DFT results

ordered Ta0.5Nb0.5N [No. 187], at 3 GPa; WC; mean atomic volume: 10.5 Å³/atom
InGa5P3As3 [No. 8], -2.25% biaxial strain in the (001) plane; GW (G0W0@PBE); calculated E_g^dir: 1.426 eV
MgI2, two-dimensional crystal, +1.6% uniaxial strain in its plane, at right angles to a shortest lattice vector, other dimensions held; vdW-DF-cx; E_vac − E_VBM: 6.28 eV
IrCoAl2 [No. 225]; r²SCAN; calculated band gap E_g: 0.00 eV
ZrTi3Si4 [Pm]; PBE; electronic density of states near the Fermi level (within about 0.2 eV): 0.317 states/eV per atom
Sc2TaVO8 [No. 82]; PBEsol; effective mass of electrons: 3.26 m₀
Co3Ni2Si10 [R-3m], -3% uniaxial strain along [1-100], other dimensions held; r²SCAN; electronic density of states near the Fermi level (within about 0.4 eV): 0.202 states/eV per atom; strain-induced change in total energy: 11.89 meV per atom; σ_uniaxial (tensile > 0): -10.46 GPa
Ti3C2Ge MAX phase, +1.5% biaxial strain in the (0001) plane; AM05; electronic density of states near the Fermi level (within about 0.4 eV): 0.308 states/eV per atom; strain-induced change in total energy: 6.704 meV per atom; mean in-plane stress σ_∥ (positive = tensile): 6.009 GPa
Hf2ZrSiO8 [I-42m], on the lattice of Hf2ZrTiO8; PBEsol; calculated band gap E_g: 4.06 eV
BiSbSeTe2 [No. 160]; PET-OMat-S+D3(BJ) (machine-learned potential); lowest ω_opt(Γ) (< 0 if imaginary): 46.13 cm^-1
VSnPtSe6 [No. 156], +1.5% uniaxial strain along [11-20], other dimensions held; rev-vdW-DF2; mean nearest-neighbour distance: 2.596 Å; shortest V nearest-neighbour distance: 2.553 Å; maximum first-shell V–neighbour separation r_max: 2.587 Å
ordered InGa0.5Al0.5S3 [No. 187]; SevenNet-0 (machine-learned potential) (remark: without LO-TO splitting); highest phonon wavenumber at q = 0 (without LO–TO splitting): 384 cm^-1
ordered InGa0.5Al0.5Se3 [No. 187]; rSCAN (remark: doubtful: it includes the strain energy of another functional's geometry); E_form: -0.61 eV atom⁻¹
MoSeTe [No. 160]; optB86b-vdW; effective mass of electrons: 0.58 m₀
AlAg [No. 129]; PBEsol; E_form: -0.10 eV atom⁻¹
NaKMnF4 [No. 107]; HSE06; largest local magnetic moment (spin contribution): 4.628 μB
PdIrSi [No. 38]; revPBE (remark: doubtful: it includes the strain energy of another functional's geometry); E_form: -0.44 eV atom⁻¹
2H-GaCuO2; PBE; mass density: 6.000 g/cm^3; mean nearest-neighbour distance: 1.910 Å; unit-cell parameter a: 3.022 Å; c: 11.57 Å; mean bond length between the Ga site and its 6 nearest neighbours: 2.021 Å; vs experiment: GaCuO2 (R-3m): density = 6.034 g/cm³ (X-ray)
MnBi2S4, two-dimensional crystal; HSE06; calculated band gap E_g: 1.81 eV
ordered Ga0.75Al0.25N [No. 6], -2% biaxial strain in the (001) plane; PBEsol; calculated E_g^dir: 2.507 eV; vs experiment: Ga0.75Al0.25N (alloy, P63mc): band gap = 3.95 eV (film, 106 nm, 300 K, spectroscopic ellipsometry)
ordered Hf0.75Zr0.25O2 [No. 25], +1.5% biaxial strain in the (010) plane; PBEsol (remark: doubtful); harmonic mean of the directional hole effective masses: 1.216 m₀; strain-induced change in total energy: 4.314 meV per atom
ordered Ge0.25Si0.75O2 [No. 149], P312 order with 38% unlike pairs; PBE0 (remark: doubtful: it includes the strain energy of another functional's geometry); energy relative to the P3 ordering: -0.500 meV per atom
Hg3S2Se [C2], +1% biaxial strain in the (001) plane; PBE+D3(BJ); unit-cell parameter a: 7.353 Å; cell parameter along the b axis: 4.272 Å; c: 19.05 Å; mass density: 8.267 g/cm^3; mean nearest-neighbour distance: 2.425 Å; shortest S nearest-neighbour distance: 2.392 Å
Ga5Al3Te8 [P3m1]; PET-OMat-S+D3(BJ) (machine-learned potential); E_form: -0.31 eV atom⁻¹
SnO2 [P6422]; PBE; E_form: -1.28 eV atom⁻¹; vs experiment: SnO2 (tetragonal, P42/mnm): formation enthalpy = -577.6 kJ/mol (298.15 K)
pyrargyrite Ag3SbS3 [No. 161]; HSE06@PBE; calculated E_g^dir: 1.847 eV
IrAl2 [No. 123], +1.5% uniaxial strain along [110], other dimensions held; MACE-MPA-0 (machine-learned potential) (remark: without LO-TO splitting); highest phonon wavenumber at q = 0 (without LO–TO splitting): 347 cm^-1
Li2CuTeS3I [No. 8]; GLLB-SC; effective mass of electrons: 0.40 m₀
Ru [Im-3m]; PBE (remark: doubtful: the cell is unstable against strain in DFT); c11: 48.72 GPa; c12: 399.0 GPa; c44: 172.6 GPa
Mg10TlAl [No. 5]; PET-MAD-S 1.6 (machine-learned potential) (remark: without LO-TO splitting); highest phonon wavenumber at q = 0 (without LO–TO splitting): 270 cm^-1
NbWSe2Te2 [No. 156], -3% biaxial strain in the (0001) plane; rev-vdW-DF2; unit-cell parameter a: 3.379 Å; c: 13.71 Å; mass density: 8.453 g/cm^3; mean nearest-neighbour distance: 2.627 Å; shortest W nearest-neighbour distance: 2.550 Å; maximum first-shell W–neighbour separation r_max: 2.725 Å
RuRhCo2Al4 [No. 25]; PBEsol; unit-cell parameter a: 2.927 Å; cell parameter along the b axis: 4.096 Å; c: 16.36 Å; mass density: 7.277 g/cm^3; mean nearest-neighbour distance: 2.477 Å; shortest Co nearest-neighbour distance: 2.419 Å